Computed values

Sn$_{4}$C$_{3}$Ge (P3m1, No. 156), +1.5% biaxial strain in the (11-20) plane; GGA-PBEsol; cell parameter a 3.699 Å; cell length c 12.87 Å; mass per unit volume 6.434 g/cm³; ⟨d$_{NN}$⟩ 2.256 Å; minimum first-shell coordination distance d$_{min}$ of C 2.201 Å; d$_{max}$ from C to its first coordination shell 2.246 Å
O3-NaRhO$_{2}$, +1.5% biaxial strain in the (0001) plane, other dimensions held; GGA-PBEsol; elastic strain energy 5.041 meV/atom; mean biaxial stress (tension positive) 5.313 GPa
NaBiHfTiO$_{6}$ (F$\bar{4}$3m, No. 216); GGA-PBEsol; average volume per atom 12.5 Å³ per atom
FeSbTe4 (P2/m), +1.8% shear strain between [010] and [001]; GGA-PBE; density of states within about 0.2 eV of the Fermi energy 0.565 states/eV per atom
Bi4S3Te3, sheet; GGA-PBE; VBM depth below vacuum 5.46 eV
Mn5In3B (P63/mcm); GGA-PBE; average volume per atom 15.6 Å³ per atom
KLaTi$_{2}$O$_{6}$ (Amm2, No. 38); r²SCAN; average volume per atom 11.9 Å³ per atom
LuNbO$_{4}$ (P2$_{1}$, No. 4); GGA-PBEsol; average volume per atom 11.5 Å³ per atom
Ga$_{2}$AlAs$_{3}$ (P$\bar{4}$m2, No. 115), +3% biaxial strain in the (110) plane; r2SCAN0; theoretical lowest direct band-gap energy E$_{dir}$ 2.165 eV
GaAlB$_{2}$N$_{4}$ (Pmm2, No. 25); PBE+D3(BJ) (remark: doubtful); harmonic average of the effective mass of holes over crystal directions 0.928 m₀
Ti3Hf2C2N3 (Cm); GGA-PBEsol; average volume per atom 10.5 Å³ per atom
Fe$_{4}$CoPtNi$_{2}$ (P4mm, No. 99); EAM (force field) (remark: doubtful: it relaxed to a cell whose proportions differ from the given one's by over 8%); G$_{VRH}$ 61.79 GPa; E$_{Hill}$ 165.7 GPa; elastic stiffness c11 211.0 GPa; elastic stiffness c12 167.1 GPa; elastic stiffness c13 154.5 GPa; elastic stiffness c33 190.6 GPa
NbMoPt$_{2}$ (Pm, No. 6), +2% biaxial strain in the (001) plane; r²SCAN; cell parameter a 5.753 Å; lattice constant b 4.646 Å; cell length c 5.594 Å; mass per unit volume 14.93 g/cm³; ⟨d$_{NN}$⟩ 2.751 Å; minimum first-shell coordination distance d$_{min}$ of Nb 2.688 Å
SnCO$_{4}$ (I$\bar{4}$, No. 82), +2.4% biaxial strain in the (001) plane; GGA-PBE; out-of-plane strain ε$_{⊥}$ for the (001) orientation -3.764 %
Li$_{2}$CdZnF$_{6}$ (R3, No. 146), +2.4% uniaxial strain along [11-20]; WC; elastic strain energy 1.535 meV/atom; tension-positive uniaxial stress 1.896 GPa
BaHfGe$_{2}$Cl (Cc, No. 9); GGA-PBEsol; average volume per atom 25.7 Å³ per atom
CdZn$_{4}$S$_{5}$ (R3m, No. 160), -2.4% biaxial strain in the (10-10) plane; GGA-PBEsol; theoretical energy gap 1.56 eV; vs experimental value: CdZn4S5 (alloy, F-43m): band gap 3.25 eV (film, 190 nm, optical absorption)
AgInSe$_{2}$ (P4/nmm, No. 129), +3% biaxial strain in the (001) plane, other dimensions held; GGA-PBEsol; density of states within about 0.2 eV of the Fermi energy 0.322 states/eV per atom; mean biaxial stress (tension positive) 3.973 GPa
NbMo4 (I4/mmm); GGA-PBE (remark: doubtful); density of states within about 0.2 eV of the Fermi energy 0.887 states/eV per atom
Ga$_{3}$Sb$_{2}$P$_{5}$ (Cm, No. 8), on the lattice of Ga3Al2P5; r2SCAN+rVV10 (remark: doubtful: a control may not isolate what it is meant to, or may not be quite as described); density of states within about 0.2 eV of the Fermi energy 0.113 states/eV per atom
rutile GeO$_{2}$, +1% biaxial strain in the (001) plane; GGA-PBEsol; average volume per atom 9.6 Å³ per atom; vs experimental value: unstrained GeO2 (P42/mnm): volume 9.23 Å³/atom (diffraction)
Sc$_{2}$InAl$_{3}$Mg$_{3}$O$_{12}$ (Cm, No. 8); HSEsol; theoretical energy gap 5.27 eV
SbNbTe$_{4}$, 2D slab, +3% uniaxial strain in its plane, at right angles to a shortest lattice vector; DFT-LDA; density of states within about 0.2 eV of the Fermi energy 0.691 states/eV per atom
Sn2HfGeSi2N8 (Cm), -0.8% uniaxial strain along [001]; GGA-PBEsol; average volume per atom 11.0 Å³ per atom
Si$_{3}$Ge$_{2}$Sn (P3m1, No. 156); r2SCAN+rVV10 (remark: doubtful: the gap is so narrow that the bands may be crossed or inverted); theoretical lowest direct band-gap energy E$_{dir}$ 0.061 eV
cubic K$_{3}$Sb; PET-OMAD-S (machine-learned potential); average volume per atom 36.8 Å³ per atom; vs experimental value: volume 38.29 Å³/atom (diffraction)
SiGe$_{7}$ (P3m1, No. 156); GGA-PBE; average volume per atom 23.5 Å³ per atom
LaScO$_{3}$ (P3m1, No. 156); SevenNet-0 (machine-learned potential); lowest optical phonon frequency at Γ (imaginary shown as negative) 118.0 cm^-1
Sr$_{3}$HfSnO$_{7}$ (I4mm, No. 107); GGA-PBEsol; electron effective mass 0.43 m₀
NbSiO$_{4}$ (Cmmm, No. 65); GGA-PBE; average volume per atom 9.9 Å³ per atom
HfSeTe (P3m1, No. 156), +3% uniaxial strain along [11-20]; PBE+D3(BJ); average volume per atom 26.9 Å³ per atom
FeNiB$_{2}$ (Pmn2$_{1}$, No. 31), -1% biaxial strain in the (001) plane; GGA-PBEsol; average volume per atom 7.6 Å³ per atom